DFT results

compound, symmetry, theory, "near-Fermi-level density of states (DOS, window half-width ≈ 0.2 eV) [states/eV per atom]", mean carrier speed at the Fermi energy [10⁵ m/s], DOS spin polarization near E_F [%], largest local spin magnetic moment μ_spin [Bohr magnetons], measured
PtNi, R-3m, r2SCAN, 0.643, 5.486, -46.35, 0.933, "Ni0.5Pt0.5 (alloy, Fm-3m): ordered moment 0.28 μB (for Ni, magnetic diffuse neutron scattering)"